First-principles data

Crystal & Space group & Theory & Remark & ΔH_f [eV atom⁻¹] & observed \\
\hline
LaCu3Al2 & P6/mmm & rev-vdW-DF2 & - & -0.31 & - \\
KTlPbI4 & Cm & AM05 & - & -1.08 & - \\
Ga2Al3P2As3 & R3m & PET-MAD-S 1.6 (machine-learned potential) & - & -0.58 & - \\
ordered InP0.4As0.6 & I-4m2 & r²SCAN & - & -0.38 & - \\
Sc3Zr & Cmmm & r²SCAN & - & 0.05 & - \\
Hf2TaTiN2 & Amm2 & GGA-PBEsol & - & -1.28 & - \\
In2Al5As4Bi3 & R3m & r²SCAN & - & -0.26 & - \\
Au2AgGa & I4/mmm & PET-OMat-S (machine-learned potential) & doubtful: it relaxed to a cell whose proportions differ from the given one's by over 8% & -0.10 & - \\
AgLuZn & P-62m & AM05 & doubtful: it includes the strain energy of another functional's geometry & -0.30 & - \\
AuSi & Immm & GGA-PBEsol & - & 0.02 & - \\
SrMgCu2Zn2 & P-3m1 & HSE06 & - & -0.16 & - \\
Y3Ni2Ag & P4/mmm & PET-OMat-S (machine-learned potential) & - & -0.37 & - \\
LaAlSi & I4_1md & GGA-PBEsol & - & -0.70 & - \\
MoIrGe & Imma & MACE-MPA-0 (machine-learned potential) & - & -0.08 & - \\
YZn3 & Pm-3m & PET-OMAD-S (machine-learned potential) & - & -0.19 & YZn3 (Pnma): formation enthalpy -160 kJ/mol (give or take 0.02, extrapolated from higher temperatures, at 298 K, from the vapour pressure of zinc) \\
ScZrZn6 & P-6m2 & MACE-MPA-0 (machine-learned potential) & - & -0.30 & - \\
TaPb2CGe2 & I-4m2 & SevenNet-0 (machine-learned potential) & - & 0.89 & - \\
Zr2Se & P-3m1 & GGA-PBEsol & - & -0.88 & - \\
ZrTiSb2O & C2/m & HSE06 & - & -1.27 & - \\
Hf3Ti2SSe9 & P3m1 & r²SCAN+rVV10+SOC & - & -1.47 & - \\
ordered PbS0.2Se0.8 & I4/mmm & GGA-PBEsol & - & -0.54 & - \\
Mg4CdZnSe6 & P2/m & r²SCAN & - & -1.15 & - \\
Ga3AlN3As & Cm & r²SCAN & - & -0.54 & - \\
CrRh3 & Pm-3m & r²SCAN-L & - & -0.11 & - \\
TlNaCdO2 & C2/m & r²SCAN & - & -1.05 & - \\
Zr3Sb2 & R-3m & OFR2 & - & -0.54 & - \\
Sn3STe4Se & P1 & rVV10 & - & -0.19 & - \\
CaZr2Ni2 & I4/mmm & r²SCAN-L & - & -0.16 & - \\
KFeO6Cl & P312 & HSE06 & - & -0.33 & - \\
SrCa4CdTe6 & C2/m & SCAN & doubtful: it includes the strain energy of another functional's geometry & -1.58 & - \\
ordered AlP0.25As0.75 & I-42m & GGA-PBEsol & - & -0.47 & - \\
Ga2AlB2P5 & R3m & SCAN+rVV10 & - & -0.28 & - \\